r2SCAN+rVV10 run on NbSe2Cl2 (C2/m) finished: cell volume per atom = 23.4 Å3/atom; vs lab value: NbSe2Cl2 (P-1): volume 23.68 Å³/atom (diffraction)
r2SCAN+rVV10 run on Zr4B2SbTe (P-6m2) finished: cell volume per atom = 19.1 Å3/atom
r2SCAN+rVV10, for the best-conducting or the mean polarisation run on Be3TiN3 (P-6m2) finished: ħω at interband Im ε = 1 (best-conducting or mean polarization) = 1.75 eV
r2SCAN, of the electrons alone, at long wavelengths run on orthorhombic calcium bromide finished: real part of the refractive index = 1.738, linear birefringence = 0.023
the Bethe-Salpeter equation (on r2SCAN's bands) run on Cs3MgH5 (I4/mcm) finished: lowest singlet exciton binding energy from the Bethe–Salpeter equation = 0.534 eV
HSE06 run on tetragonal barium tungstate finished: calculated minimum direct band gap = 6.47 eV, theoretical density = 6.28 g/cm^3, decomposition energy (negative if stable) = -113 meV atom⁻¹; vs lab value: density 6.4 g/cm³ (tetragonal)
r²SCAN run on aluminum vanadate (C2/m) finished: cell volume per atom = 15.7 Å3/atom
r²SCAN run on LiPdH (P4/mmm) finished: electrical resistivity of a square nanowire 8 nm wide at 300 K (r2SCAN) = 25.9 μΩ cm